When AgCuMgSnTe4 in I-4 (-2% uniaxial strain along [001]) is calculated with r²SCAN, the unit cell dimension a is 6.415 Å, the lattice parameter c is 12.28 Å, the density ρ is 5.419 g/cc, the avg. NN distance rNN is 2.656 Å, the distance from tellurium to the closest atom in its first coordination shell is 2.570 Å and the maximum first-shell Te–neighbour separation r_max is 2.821 Å. When ScSi₂NbO₈ in I4̄, No. 82 is calculated with r²SCAN, the unit cell dimension a is 4.662 Å, the lattice parameter c is 10.39 Å, the density ρ is 4.737 g/cc and the avg. NN distance rNN is 1.722 Å. When yavapaiite-type HfBaP₂O₈ (under uniaxial strain of +1.5% in the [001] direction) is calculated with r²SCAN, the unit cell dimension a is 8.517 Å, the b-axis length is 5.294 Å, the lattice parameter c is 8.009 Å, the density ρ is 4.660 g/cc, the avg. NN distance rNN is 1.682 Å and the distance from phosphorus to the closest atom in its first coordination shell is 1.513 Å. When NbTiO₄ in I4̄m2, No. 119 is calculated with r²SCAN, the unit cell dimension a is 3.903 Å, the lattice parameter c is 9.748 Å, the density ρ is 4.580 g/cc, the avg. NN distance rNN is 1.996 Å and the mean interatomic distance between titanium and its 6 nearest neighbouring atoms is 2.008 Å. When SrH₄O₂BrCl in Cm, No. 8 is calculated with PBEsol, the unit cell dimension a is 8.246 Å, the b-axis length is 9.282 Å, the lattice parameter c is 4.434 Å, the density ρ is 2.420 g/cc, the avg. NN distance rNN is 1.426 Å and the interaxial angle β in the conventional cell is 104.9 deg. When ordered W₁.₅Mo₁.₅Pt in P4̄m2, No. 115 is calculated with r²SCAN, the unit cell dimension a is 3.964 Å, the lattice parameter c is 7.882 Å, the density ρ is 16.48 g/cc and the avg. NN distance rNN is 2.794 Å. When Ca4SeTe3 in Cmmm is calculated with r²SCAN, the unit cell dimension a is 8.878 Å, the b-axis length is 12.54 Å, the lattice parameter c is 4.434 Å, the density ρ is 4.184 g/cc, the avg. NN distance rNN is 3.101 Å and the distance from tellurium to the closest atom in its first coordination shell is 3.138 Å. Experimentally, Co2TbSi2 (I4/mmm) has a = 3.896, c = 9.766 Å (diffraction). We ran PBEsol on Co₂TbSi₂ in I4/mmm, No. 139 and found that its unit cell dimension a is 3.825 Å, its lattice parameter c is 9.643 Å, its density ρ is 7.838 g/cc, its avg. NN distance rNN is 2.392 Å and its mean interatomic distance between cobalt and its 4 nearest neighbouring atoms is 2.246 Å. We ran HSE06 on TlRbCs₂F₄ in P2/m, No. 10 and found that its unit cell dimension a is 7.180 Å, its b-axis length is 4.148 Å, its lattice parameter c is 7.194 Å, its density ρ is 5.187 g/cc, its avg. NN distance rNN is 2.899 Å and its interaxial angle β in the conventional cell is 109.3 deg. When Ag5Cu in P4/mmm is calculated with r²SCAN, the unit cell dimension a is 2.865 Å, the lattice parameter c is 11.92 Å, the density ρ is 10.23 g/cc and the avg. NN distance rNN is 2.776 Å. We ran PBEsol on Ca2Au2AsP in P3m1 and found that its unit cell dimension a is 4.314 Å, its lattice parameter c is 7.827 Å, its density ρ is 7.636 g/cc, its avg. NN distance rNN is 2.705 Å, its distance from calcium to the closest atom in its first coordination shell is 3.128 Å and its maximum first-shell Ca–neighbour separation r_max is 3.221 Å. In the lab, CsBr (Fm-3m) shows a = 7.23 Å (β, rock-salt). In the lab, CsBr (CsCl structure, Pm-3m) shows a density of 4.45 g/cm³ (293 K, X-ray). When rocksalt CsBr is calculated with r²SCAN, the unit cell dimension a is 7.318 Å, the density ρ is 3.607 g/cc, the avg. NN distance rNN is 3.659 Å and the mean interatomic distance between cesium and its 6 nearest neighbouring atoms is 3.659 Å.